formula, symmetry, case, theory, remark, volume per atom [Å^3/atom], observed
InAlN2, "P3m1, no. 156", +4.5% biaxial strain in the (0001) plane, PET-OMat-S (machine-learned potential), -, 14.1, -
RbNiF3, Pm-3m, -, CHGNet 0.3.0 (machine-learned potential), -, 14.2, RbNiF3 (P63/mmc): volume = 14.09 Å³/atom (diffraction)
Ba2ZrTiO6, "P4/mmm, no. 123", -0.75% biaxial strain in the (001) plane, MACE-MPA-0 (machine-learned potential), -, 14.1, -
SrCu2Sb2, "P4/nmm, no. 129", +0.5% biaxial strain in the (001) plane, GGA-PBEsol, -, 21.9, -
Al3PAs2, "P3m1, no. 156", -, GGA-PBE, -, 22.6, -
PtMnSTe, "R3m, no. 160", -, rev-vdW-DF2, -, 21.5, -
zincblende SnGe, -, -, GGA-PBE, -, 30.0, -
VSi2C3, "P3m1, no. 156", -, GGA-PBE, -, 10.9, -
Si7Ge4Sn3, Cm, -, PET-OMat-S (machine-learned potential), -, 24.3, -
ZrSi3C2Ge2, "R3m, no. 160", at 5 GPa, GFN1-xTB (tight binding), -, 16.5, -
wurtzite InN, P63mc, -, GFN1-xTB (tight binding), -, 17.4, volume = 15.39 Å³/atom (diffraction)
In3As2Sb, "P3m1, no. 156", -, PET-OMat-S (machine-learned potential), -, 31.9, -
GeO2, P6422, -, PET-OMat-S (machine-learned potential), -, 16.8, GeO2 (P42/mnm): volume = 9.26 Å³/atom (diffraction)
antimony(III) oxyfluoride (SbOF), "Pna21, no. 33", -, PBE+D3(BJ), doubtful, 16.9, SbOF (Pnma): volume = 16.62 Å³/atom (diffraction)
Na2YAuCl6, Fm-3m, -, revPBE, -, 30.5, -
palladium (Pd), "Im-3m, no. 229", -, GGA-PBEsol, -, 14.7, Pd (Fm-3m): volume = 14.75 Å³/atom (diffraction)